First-principles data

formula  space group  case  theory  remark  result  experiment
cobalt pentlandite (Co9S8)  -  -3% axial strain in the [001] direction  GGA-PBEsol  -  volume 13.0 Å³/atom  unstrained Co9S8 (Fm-3m): volume = 14.39 Å³/atom (diffraction)
Hf2RuKO6  C2/m, no. 12  -  r2SCAN meta-GGA  -  net spin moment 0.10 μB/atom  -
Li3N  P6/mmm  -  GGA-PBE  -  relative permittivity εr (electronic contribution, averaged over directions) 5.862  -
CrCuS2  R3m, no. 160  (0001) plane strained biaxially by +2%  LAK  -  net spin moment 0.75 μB/atom  -
β-Si3N4  P63/m  +0.8% biaxial strain in the (11-20) plane  GGA-PBEsol  -  lowest optical-branch frequency at the BZ center (negative for an imaginary mode) 172.5 cm-1; relative permittivity εr (electronic contribution, averaged over directions) 4.334  unstrained Si3N4 (P63/m): electronic permittivity = 4
MgCdZn2O4  Pm  -  HSE06@PBE  -  calculated band gap 2.25 eV  -
GeSi5N8  I-4, no. 82  (001) plane strained biaxially by -0.8%  GGA-PBE  -  calculated direct band gap 3.728 eV  -
Mn3CaSi4O12  Im-3, no. 204  -  PBE+U  -  a-axis lattice constant 7.128 Å  -
CaAl2Si2-type BaCd2As2  P-3m1  -  vdW-DF  -  lowest optical-branch frequency at the BZ center (negative for an imaginary mode) 55.72 cm-1  -
TaV2HfN4  P3m1, no. 156  -  SCAN  -  calculated band gap 0.00 eV  -
NbScPb2O6  Amm2, no. 38  -  GGA-PBEsol  -  volume 13.7 Å³/atom  -
GeBi3SbSe7  P3m1  -  r²SCAN+rVV10  -  formation energy from the elements -0.35 eV per atom  -
HgCdSTe  R3m, no. 160  (0001) plane strained biaxially by -1.5%  PET-OMAD-S (machine-learned potential)  -  volume 29.1 Å³/atom  -
CaAl2HfO6  P4/mmm  -  GGA-PBE  doubtful  orientationally averaged effective hole mass (harmonic average) 0.826 m_e  -
AuPd  R-3m, no. 166  (0001) plane strained biaxially by +0.8%  EAM (force field)  -  strain-induced change in total energy 1.332 meV/atom; average in-plane stress (σxx + σyy)/2 (tensile > 0) 1.653 GPa  -
AgPtNb3W3  Pmmm, no. 47  -  PET-MAD-S 1.6 (machine-learned potential)  -  formation energy from the elements 0.08 eV per atom  -
TiSiC2  P3m1, no. 156  -  GGA-PBE  -  formation energy from the elements -0.12 eV per atom  -
FeTb2Si2  C2/m, no. 12  -  GGA-PBE  -  a-axis lattice constant 10.59 Å; length of lattice vector b 4.143 Å; c 10.02 Å; β (conventional cell) 119.6 deg  a = 10.566, b = 4.152, c = 10.015 Å (X-ray diffraction, on the paper's own axes)
CdSeO4  Cmcm, no. 63  keeping the MgSeO4 lattice  RPBE  -  calculated band gap 1.75 eV  -
Sc2Te2Se  I-4m2, no. 119  -  DFT-LDA  -  formation energy from the elements -1.09 eV per atom  -
TlAg2PS4  I-42m  -  GGA-PBEsol  -  formation energy from the elements -0.27 eV per atom  -
In2ScYN4  P2/m, no. 10  -  r2SCAN meta-GGA  -  me* 0.47 m_e  -
Sn3SiGe4  P3m1, no. 156  (0001) plane strained biaxially by +0.5%  GGA-PBE  -  N(E) within ~0.2 eV of EF 0.079 states/eV per atom; strain-induced change in total energy 0.429 meV/atom; average in-plane stress (σxx + σyy)/2 (tensile > 0) 0.595 GPa  -
Rb3NaH4  Pmmm, no. 47  -1% axial strain in the [010] direction  HSE06@PBE  -  calculated band gap 3.30 eV  -